Computed values

Task: estimate the PBE result for VB3Si (P21/c).
Answer: magnetic moment per atom 0.00 Bohr magnetons per atom

Q: What does LDA give for MgZnGe2O6 (R3) (remark: doubtful)?
A: The hole effective mass (harmonic mean over directions) is 2.485 mₑ.

Task: estimate the SevenNet-l3i5 (machine-learned potential) result for InSbSeTe₂ (Imm2, #44) (+2.4% biaxial strain in the (001) plane, other dimensions held).
Answer: strain energy per atom 8.765 meV atom⁻¹ and average in-plane normal stress (+ tensile, − compressive) 1.793 GPa

Task: estimate the PBE result for Mg₄GeSiO₈ (I4̄, #82).
Answer: calculated VBM–CBM gap 3.60 eV

Q: What does PBE give for Sr₂HfSnO₆ (P4/m, #83) (-0.8% uniaxial strain along [100])?
A: The average volume per atom is 13.8 Å³/atom.

Measurements on Si3N4 (amorphous) find an electron mass of 0.5 m_e (film, approximate value).
Task: estimate the PBE+D3 result for beta-Si₃N₄ (+0.75% uniaxial strain along [0001]).
Answer: effective mass of electrons 0.50 mₑ

Task: estimate the LDA result for Sc2InGaO6 (R3) (+1.5% shear strain between [0001] and [11-20]).
Answer: calculated VBM–CBM gap 3.72 eV

Task: estimate the rVV10 result for Ru₃RhAl₄ (P4/mmm, #123) (P4/mmm order with 50% unlike pairs) (remark: doubtful).
Answer: electronic density of states near the Fermi level (within about 0.4 eV) 0.616 states/eV per atom

Task: estimate the LDA result for ordered Ge₁.₅Si₁.₅N₄ (Cc, #9).
Answer: calculated VBM–CBM gap 3.37 eV

Task: estimate the PBEsol result for Co₃Pd (R3̄m, #166).
Answer: magnetic moment per atom 1.33 Bohr magnetons per atom

Measurements on Si (α) find a band gap of 1.1 eV.
Task: estimate the PBE0 result for 4H-Si.
Answer: calculated VBM–CBM gap 2.01 eV

Q: What does PBE give for Ba₃Mg₂Bi₃ (P4̄m2, #115)?
A: The formation enthalpy is -0.46 eV atom⁻¹.

Q: What does r²SCAN give for WReS4 (P-6m2)?
A: The electronic density of states near the Fermi level (within about 0.2 eV) is 0.583 states/eV per atom.

Task: estimate the HSE03 result for MnSnO₃ (R3̄, #148) (on the lattice of MnGeO3).
Answer: magnetic moment per atom 0.00 Bohr magnetons per atom

In experiments on unstrained Sn3PO4F3 (R3), a = 11.87, c = 4.69 Å (diffraction).
Task: estimate the PBE result for Sn₃PO₄F₃ (R3, #146) (+1% biaxial strain in the (0001) plane).
Answer: cell length a 12.45 angstrom, unit-cell edge length c 4.718 angstrom, calculated density 3.998 g/cm^3, avg. NN distance r_NN 1.862 angstrom, shortest center-to-vertex distance in the F coordination polyhedron 2.116 angstrom and distance from fluorine to the furthest atom in its first coordination sphere 2.325 angstrom

Q: What does EAM (force field) give for Fe2Co3Pd3 (P4mm)?
A: The bulk modulus K is 181 GPa.